Calculations on KLi2F3 [Immm] (at 4.5 GPa) with r2SCAN+D3(BJ) yield an atomic volume of 11 A^3/atom.
Calculations on cubic iron disulfide with PBE yield an atomic volume of 13 A^3/atom. In the lab, it shows a volume of 13.25 Å³/atom (diffraction).
With PBEsol, we obtain for ordered NiGe0.5Si0.5 [Pmc21] ((001) plane strained biaxially by -1.2%) an atomic volume of 12 A^3/atom.
Calculations on InBP2 [P3m1] (+3% axial strain in the [0001] direction) with r2SCAN yield an atomic volume of 18 A^3/atom.
With PET-OMat-S (machine-learned potential), we obtain for C14 ScFe2 [P63/mmc] ((0001) plane strained biaxially by +2%) an atomic volume of 14 A^3/atom. As measured, unstrained ScFe2 (Fd-3m) has a volume of 14.53 Å³/atom (diffraction).
Calculations on Pt2Al [P63/mmc] with PBEsol yield an atomic volume of 15 A^3/atom.
Calculations on YAl2Ge2 [P-3m1] with PBEsol yield an atomic volume of 20 A^3/atom. In experiments on it, the volume is 20.52 Å³/atom (diffraction).
Calculations on TiCo2Be [Fm-3m] with SevenNet-0 (machine-learned potential) yield an atomic volume of 11 A^3/atom.
Calculations on calcium sulfate (CaSO4) [F-43m] (at 3 GPa) with PBEsol+D3 yield an atomic volume of 24 A^3/atom. As measured, CaSO4 (Cmcm) at ambient pressure has a volume of 12.73 Å³/atom (diffraction).
With PBE, we obtain for C14 TiMn2 ((0001) plane strained biaxially by +2%) an atomic volume of 13 A^3/atom. As measured, unstrained TiMn2 (P63/mmc) has a volume of 13.27 Å³/atom (diffraction).
Calculations on Zr3Si5C4Ge4 [Pm] with PBEsol yield an atomic volume of 15 A^3/atom.
Calculations on LaLuCO [R3m] (-1.5% axial strain in the [0001] direction) with SevenNet-0 (machine-learned potential) yield an atomic volume of 16 A^3/atom.